First-principles data

compound & symmetry & case & functional & remark & result & lab value \\
\hline
ordered Sc$_{0.5}$Al$_{0.5}$N & R$\bar{3}$m, rhombohedral & (0001)-plane biaxial strain: -0.8% & DFT-PBEsol & - & polycrystalline transverse sound velocity 6.302 km s⁻¹; elastic-constant Debye temperature T$_{D}$ 976.6 K & - \\
C & Fd-3m & at 16 GPa & WC & - & theoretical bandgap energy 4.27 eV & C (diamond, Fd-3m) at ambient pressure: band gap = 5.47 eV \\
cuprite (cuprous oxide) & - & at 5 GPa & DFT-PBEsol & doubtful & average high-frequency dielectric constant 10.32; polarization-averaged long-wavelength refractive index 3.212 & Cu2O (cubic, Pn-3m) at ambient pressure: electronic permittivity = 6.5; Cu2O (cuprite, Pn-3m) at ambient pressure: refractive index = 2.84 (single crystal, at 589 nm) \\
Si2 Ta1 Ti1 & P4/mmm, tetragonal & constrained to the TiTaAl$_{2}$ lattice & DFT-PBEsol & - & ρλ product along [001] 8.939 10⁻¹⁶ Ω m² & - \\